First-principles data

crystal, space group, case, theory, result, experiment
layered hexagonal AlN, P63/mmc, -, DFT (PBE), unit cell dimension a 3.316 Å; cell parameter along the c axis 4.200 Å; density 3.405 g/cm³; mean NN distance 1.914 Å; closest atom–atom distance 1.914 Å, "AlN (phase not stated): density 3.26 g/cm³ (298 K, hexagonal)"
face-centered cubic Pd (001), -, film thickness 7.7 Å, DFT (PBEsol), workfunction 5.22 eV, Pd (Fm-3m): work function 4.98 eV (average value)
In3AlAs3Bi, #38, "Si atom occupying a Bi lattice site, 1 of 4 replaced", DFT (PBEsol), calculated occupied-unoccupied gap 0.000 eV, -
Cd3Hg3S3TeSe2, P31m, "(10-10) surface, 19.3 Å film", DFT (PBEsol), surface energy per unit area 0.23 J m⁻², -
ordered Cd0.5Zn0.5S0.5Se0.5, #156, -, DFT (LDA), calculated widest gap in the density of states around EF 0.736 eV; calculated occupied-unoccupied gap 0.736 eV, "Cd0.5Zn0.5S0.5Se0.5 (wurtzite, P63mc): band gap 2.43 eV (film, 300 K, optical transmission)"
ordered GaSe0.5S0.5, #186, "isolated sheet, 1-layer-thick film", r2SCAN+D3(BJ), hole effective mass (harmonic mean over directions) 3.129 m0, -
C38-type MnAlGe (100), -, film thickness 9.6 Å, DFT (PBEsol), density of states within about 0.2 eV of the Fermi energy 0.559 states/eV per atom; spin polarisation of the electronic states near the Fermi level -16.07 %; maximum site-projected spin moment 2.514 μB, -
CaCd2As2 (11-20), #164, film thickness 6.7 Å, DFT (PBE), ionisation energy 4.40 eV, -